DFT results

r2SCAN meta-GGA predicts that Sn4S2SeTe [P4mm] has a density of 5.544 g/cm3, a mean nearest-neighbour (NN) spacing of 2.774 Å, a lattice parameter a of 4.270 Å, a lattice constant c of 12.24 Å and a Sn-site bond length averaged over the 6 nearest neighbours of 3.045 Å.
DFT (PBEsol) predicts that SrMg2In2 [I4/mmm] has a density of 4.388 g/cm3, a mean nearest-neighbour (NN) spacing of 3.023 Å, a lattice parameter a of 4.691 Å, a lattice constant c of 12.58 Å and a Mg-site bond length averaged over the 5 nearest neighbours of 2.898 Å.
HSE06 hybrid DFT gives fluorite-type tin(IV) oxide a density of 7.784 g/cm3, a mean nearest-neighbour (NN) spacing of 2.186 Å, a lattice parameter a of 5.048 Å and an average distance from Sn to its 8 nearest neighbors of 2.186 Å. In experiments on SnO2 (P42/mnm), the density is 7 g/cm³ (288 to 298 K).
r2SCAN meta-GGA gives Rb2CrBr4 [I4/mmm] a density of 3.791 g/cm3, a mean nearest-neighbour (NN) spacing of 2.859 Å, a lattice parameter a of 5.332 Å, a lattice constant c of 16.72 Å and an average distance from the Br site to the atoms in its nearest-neighbour shell of 2.643 Å.
r2SCAN meta-GGA gives zirconium monogermanide [P63/mmc] a density of 6.679 g/cm3, a mean nearest-neighbour (NN) spacing of 2.745 Å, a lattice parameter a of 4.063 Å, a lattice constant c of 5.698 Å and a Zr-site bond length averaged over the 6 nearest neighbours of 2.745 Å.
r2SCAN meta-GGA predicts that LaSn [Cmcm] has a density of 6.625 g/cm3, a mean nearest-neighbour (NN) spacing of 3.186 Å, a lattice parameter a of 4.836 Å, a b-axis lattice constant of 12.01 Å, a lattice constant c of 4.449 Å and a Sn-site bond length averaged over the 2 nearest neighbours of 3.042 Å. Experimentally, it has a = 4.763, b = 11.911, c = 4.409 Å (single crystal, single-crystal X-ray diffraction, on the paper's own axes).
r2SCAN meta-GGA predicts that Nb2Si3C5 [P3m1] has a density of 4.598 g/cm3, a mean nearest-neighbour (NN) spacing of 1.940 Å, a lattice parameter a of 3.185 Å, a lattice constant c of 13.57 Å and a Nb-site bond length averaged over the 4 nearest neighbours of 2.079 Å.
r2SCAN meta-GGA gives CsSrH2F [P4/mmm] a density of 3.583 g/cm3, a mean nearest-neighbour (NN) spacing of 2.602 Å, a lattice parameter a of 4.846 Å, a lattice constant c of 4.767 Å and a Sr-site bond length averaged over the 6 nearest neighbours of 2.410 Å.
r2SCAN meta-GGA predicts that Ba4Hg [I4/m] has a density of 4.749 g/cm3, a mean nearest-neighbour (NN) spacing of 3.559 Å, a lattice parameter a of 11.08 Å, a lattice constant c of 4.275 Å and a Hg-site bond length averaged over the 8 nearest neighbours of 3.559 Å.
r2SCAN meta-GGA predicts that β-disilver selenide has a density of 8.109 g/cm3, a mean nearest-neighbour (NN) spacing of 2.658 Å, a lattice parameter a of 4.438 Å, a b-axis lattice constant of 7.065 Å, a lattice constant c of 7.698 Å and an average distance from Se to its 6 nearest neighbors of 2.736 Å. In the lab, it shows a density of 8 g/cm³ and a = 4.35, b = 7.075, c = 7.769 Å (powder X-ray diffraction, on the paper's own axes).
r2SCAN meta-GGA gives KZn2Cd2As3 [R-3m] a density of 5.276 g/cm3, a mean nearest-neighbour (NN) spacing of 2.658 Å, a lattice parameter a of 4.428 Å, a lattice constant c of 34.45 Å and a Zn-site bond length averaged over the 4 nearest neighbours of 2.687 Å.
r2SCAN meta-GGA gives V5Fe3 [Cmmm] (remark: doubtful: the cells may be in different spin or electronic states, so their differences needn't come from the stated change) a density of 6.871 g/cm3, a mean nearest-neighbour (NN) spacing of 2.542 Å, a lattice parameter a of 5.873 Å, a b-axis lattice constant of 8.329 Å, a lattice constant c of 4.172 Å and an average distance from Fe to its 8 nearest neighbors of 2.549 Å.